NbSiN$_3$ [C2/m, No. 12] by r2SCAN => volume 10.8 Å³ per atom
Zr$_2$N$_2$Te [P$\bar{3}$m1, No. 164] by HSE06 => volume 16.5 Å³ per atom
CuIn$_4$N$_4$ [P$\bar{6}$m2, No. 187] by r2SCAN => volume 16.7 Å³ per atom
LiMgBS3 [Cc] by HSEsol => volume 18.9 Å³ per atom
cesium iodate (CsIO$_3$) [R3m, No. 160] by r2SCAN => volume 20.6 Å³ per atom; vs experimental value: volume = 20.37 Å³/atom (296 K, diffraction)
magnesium orthotellurate (Mg$_3$TeO$_6$) [Ia$\bar{3}$, No. 206] by r2SCAN => volume 10.9 Å³ per atom
ilmenite-type TiSnO3 [R-3] by r2SCAN => volume 16.1 Å³ per atom
Be$_4$AlAsSe$_4$ [Cmc2$_1$, No. 36] by HSE06 => volume 18.2 Å³ per atom
lithium metaborate (LiBO$_2$) [Pnma, No. 62] by r²SCAN+rVV10 => volume 9.4 Å³ per atom; vs experimental value: LiBO2 (P21/c): volume = 9.26 Å³/atom (diffraction)
lead titanate (PbTiO$_3$) [P4$_1$22, No. 91] by HSE06 => volume 12.4 Å³ per atom; vs experimental value: PbTiO3 (P4mm): volume = 12.63 Å³/atom (diffraction)
NaMg$_7$Fe$_4$H$_{24}$ [P$\bar{4}$3m, No. 215] by r2SCAN => volume 7.4 Å³ per atom
Nd$_3$ON$_2$ [P$\bar{3}$m1, No. 164] by r2SCAN => volume 16.7 Å³ per atom
scandium nickel borocarbide (ScNi$_2$B$_2$C) [I4/mmm, No. 139] by r2SCAN => volume 10.0 Å³ per atom
silicon-I by r2SCAN => volume 20.1 Å³ per atom; vs experimental value: volume = 20.02 Å³/atom (300 K, diffraction)
Chevrel-phase MgMo$_3$Se$_4$ [P$\bar{1}$, No. 2] by r2SCAN => volume 20.9 Å³ per atom
CsAgCuTaTe4 [Ama2] by r2SCAN => volume 35.3 Å³ per atom
PtGe2 [Fm-3m] by r2SCAN => volume 18.1 Å³ per atom; vs experimental value: PtGe2 (Pnnm): volume = 17.39 Å³/atom (diffraction)
magnesium niobate (MgNb$_2$O$_6$) [R3, No. 146] by r2SCAN => volume 12.2 Å³ per atom; vs experimental value: MgNb2O6 (Pbcn): volume = 11.31 Å³/atom (diffraction)
Ga$_2$TaO$_3$ [P$\bar{3}$1m, No. 162] by r²SCAN+rVV10 => volume 14.7 Å³ per atom
Au$_3$BS$_3$ [P$\bar{3}$m1, No. 164] by r²SCAN+rVV10 => volume 25.9 Å³ per atom
PbBi$_6$O$_{12}$ [P$\bar{1}$, No. 2] by r2SCAN => volume 15.7 Å³ per atom
Mg$_2$CdZnSi$_3$As$_6$S [P1, No. 1] by r²SCANh => volume 22.9 Å³ per atom
Mg$_2$AlSi$_2$ [P$\bar{3}$m1, No. 164] by r2SCAN => volume 19.1 Å³ per atom
Ca4CoHf6Ti5O27F [P1] by r²SCAN+rVV10 => volume 11.6 Å³ per atom